DFT results

We ran r2SCAN+rVV10 on GdPb₁₄NaS₁₆ (space group Fmm2, orthorhombic) and found that its cell volume per atom is 25.9 Å³ per atom.

When Sn₆GaCd₆Ag₁₄GdTe₁₄Se₁₄ (space group P1, triclinic) is calculated with r2SCAN+rVV10, the cell volume per atom is 30.0 Å³ per atom.

When Hf3Os2Bi2 (space group I4/mmm) is calculated with r2SCAN meta-GGA, the cell volume per atom is 22.4 Å³ per atom.

When MoTi₄Sc₃N₈ (space group R3̄m, rhombohedral) is calculated with r2SCAN meta-GGA, the cell volume per atom is 10.1 Å³ per atom.

Measurements on Cd2GeAs4 (Pnma) find a volume of 24.12 Å³/atom (diffraction). When Cd₂GeAs₄ (space group Pnma, orthorhombic) is calculated with r2SCAN meta-GGA, the cell volume per atom is 24.8 Å³ per atom.

We ran r2SCAN meta-GGA on GaW₂B₂ (space group Pmmn, orthorhombic) and found that its cell volume per atom is 11.1 Å³ per atom.

When TiGd₂O₅ (space group C2/c, monoclinic) is calculated with HSE06 hybrid DFT, the cell volume per atom is 12.9 Å³ per atom.

We ran HSE06+D3 on Cd₂HgSeS₂ (space group Cmc2₁, orthorhombic) and found that its cell volume per atom is 25.7 Å³ per atom.